Cd<sub>2</sub>Sn<sub>2</sub>SeS<sub>3</sub> (I4/mmm) by WC => density of states within about 0.2 eV of the Fermi level 0.182 states/eV per atom
NiMgAs (F-43m) by r2SCAN meta-GGA => volume 15.7 Å³ per atom
URhAl (P-62m), under uniaxial strain of +2.25% in the [0001] direction, other dimensions fixed by TM => net magnetic moment 0.68 μB per atom [observed: unstrained URhAl (P-62m): saturation moment per atom 0.35 μB (single crystal, 2 K, SQUID magnetometry)]
KNbN2 (Fd-3m) by PET-MAD-S 1.6+D3(BJ) (machine-learned potential) => longitudinal speed of sound in a polycrystal 6.547 km/s, transverse speed of sound in a polycrystal 2.911 km/s, elastic Debye temperature 351.8 K
CdZnS<sub>2</sub> (P3m1), +2% equibiaxial strain in (0001) by PBE0@PBE => calculated smallest direct gap 3.163 eV
Pb4Sn3S6Se (Cm) by DFT (PBEsol) => shortest distance from Sn to its first shell of neighbours 2.776 Å, longest distance from Sn to its first shell of neighbours 3.034 Å
KAcCl<sub>4</sub> (Imma) by MACE-MPA-0 (machine-learned potential) => volume 32.3 Å³ per atom
CaFeSb<sub>2</sub> (P4/nmm), at 2 GPa by r2SCAN meta-GGA => density of states within about 0.2 eV of the Fermi level 0.431 states/eV per atom, largest spin moment on one atom 2.851 μB